Simulation summary

## InBC in P6_3/mmc, no. 194
PET-OMAD-S (machine-learned potential) results
remark: without LO-TO splitting
highest optical phonon frequency at Γ: 972 1/cm

## InGaN2 in Cm, -4.5% uniaxial strain along [001]
HSE06@PBE results
calculated electronic band gap: 1.5 eV
measured: In0.5Ga0.5N (alloy, wurtzite, P63mc): band gap 1.75 eV (film, 295 K, optical absorption)

## ordered W0.75Mo0.25Ge0.75Si1.25 in P4mm, no. 99
DFT-PBE results
electronic DOS in a window of about ±0.4 eV centered on the Fermi energy: 0.166 states/eV per atom

## CoGe in F-43m, no. 216
DFT-PBE results
calculated electronic band gap: 0.0 eV
measured: CoGe (P213): band gap 0 eV (metallic, no gap)

## Zn2ZrTiO6 in C2/m, +2% biaxial strain in the (001) plane
HSEsol results
calculated electronic band gap: 3.8 eV

## In3ClBr2 in P-6m2, no. 187
DFT-PBEsol results
remark: doubtful
me*: 0.18 m0

## TiMoS4 in P-6m2, no. 187, [11-20]–[1-100] shear strain: +0.75%
DFT (LDA) results
calculated electronic band gap: 0.0 eV

## B2 RuTi in Pm-3m
DFT-r2SCAN results
electronic DOS in a window of about ±0.2 eV centered on the Fermi energy: 0.222 states/eV per atom
mean Fermi velocity ⟨vF⟩: 7.463 10⁵ m/s
GH: 118.8 GPa
E_Hill: 304.2 GPa
elastic stiffness coefficient c11: 456.5 GPa
elastic stiffness coefficient c12: 117.8 GPa